DFT results

[PET-MAD-S 1.6 (machine-learned potential)] In3ScN4 (No. 221), uniaxial strain ε = -1.2% along [111] (remark: without LO-TO splitting): highest zone-center phonon = 510 cm⁻¹
[MACE-MPA-0 (machine-learned potential)] Ru, shear strain of +2.25% between the [0001] and [1-100] directions (remark: without LO-TO splitting): highest zone-center phonon = 206 cm⁻¹
[PET-OMAD-S (machine-learned potential)] HfSrSb2Te2 (No. 99) (remark: without LO-TO splitting): highest zone-center phonon = 151 cm⁻¹
[PET-OMAD-S (machine-learned potential)] V4HfSi3 (No. 140) (remark: without LO-TO splitting): highest zone-center phonon = 485 cm⁻¹
[r²SCAN] InScN2 (No. 166), uniaxial strain ε = -3% along [0001] (remark: without LO-TO splitting): highest zone-center phonon = 611 cm⁻¹
[PET-MAD-S 1.6 (machine-learned potential)] Ti2SiGe (Pmmm) (remark: without LO-TO splitting): highest zone-center phonon = 376 cm⁻¹
[LDA] AlN (Fm-3m) (remark: without LO-TO splitting): highest zone-center phonon = 482 cm⁻¹; vs experiment: AlN (F-43m): highest zone-centre phonon = 646 cm⁻¹ (film, infrared spectroscopic ellipsometry)
[SevenNet-0 (machine-learned potential)] hcp Co (remark: without LO-TO splitting): highest zone-center phonon = 265 cm⁻¹
[optB88-vdW] MoWS4 (No. 187) (remark: without LO-TO splitting): highest zone-center phonon = 452 cm⁻¹
[SevenNet-l3i5 (machine-learned potential)] trigonal Te (P3221), -0.8% uniaxial strain along [1-100] (remark: without LO-TO splitting): highest zone-center phonon = 102 cm⁻¹; vs experiment: unstrained Te (P3221): highest zone-centre phonon = 141 cm⁻¹ (Raman at room temperature)
[GGA-PBEsol] AlGaAg2S4 (No. 82), (001) in-plane biaxial strain of +1.6% (remark: without LO-TO splitting): highest zone-center phonon = 424 cm⁻¹
[r²SCAN] CV2 (No. 164) (remark: without LO-TO splitting): highest zone-center phonon = 684 cm⁻¹
[rigid-ion Morse (force field)] SnGeO4 (P21/c), +1.6% biaxial strain in the (001) plane, other dimensions held (remark: without LO-TO splitting): highest zone-center phonon = 830 cm⁻¹
[MACE-MPA-0 (machine-learned potential)] IrSrCa2O6 (No. 225) (remark: without LO-TO splitting): highest zone-center phonon = 809 cm⁻¹
[SevenNet-l3i5 (machine-learned potential)] Sn2HfZrO6 (P4/mmm) (remark: without LO-TO splitting): highest zone-center phonon = 744 cm⁻¹
[GGA-PBEsol] anatase-type ZrO2 (remark: without LO-TO splitting): highest zone-center phonon = 618 cm⁻¹; vs experiment: ZrO2 (monoclinic, P21/c): highest zone-centre phonon = 757 cm⁻¹ (highest Raman-active mode, Raman spectroscopy)
[GGA-PBE] γ-AlTi (remark: without LO-TO splitting): highest zone-center phonon = 297 cm⁻¹
[SevenNet-0+D3(BJ) (machine-learned potential)] GaInSe2 (No. 160), under 2 GPa (remark: without LO-TO splitting): highest zone-center phonon = 267 cm⁻¹
[CHGNet 0.3.0+D3(BJ) (machine-learned potential)] NiBr2 (No. 166), +2.4% equibiaxial strain in (0001), other strain components zero (remark: without LO-TO splitting): highest zone-center phonon = 136 cm⁻¹
[MACE-MPA-0 (machine-learned potential)] Ru3Ta (No. 221) (remark: without LO-TO splitting): highest zone-center phonon = 154 cm⁻¹
[LDA] LaLuO3 (R-3c) (remark: without LO-TO splitting): highest zone-center phonon = 679 cm⁻¹
[MACE-MPA-0 (machine-learned potential)] HfSrO2 (No. 160) (remark: without LO-TO splitting): highest zone-center phonon = 536 cm⁻¹
[GGA-PBE] In2Cu (Fm-3m) (remark: without LO-TO splitting): highest zone-center phonon = 153 cm⁻¹
[GGA-PBE] Ru4Ge3C (No. 146), uniaxial strain ε = +1.5% along [0001] (remark: without LO-TO splitting): highest zone-center phonon = 570 cm⁻¹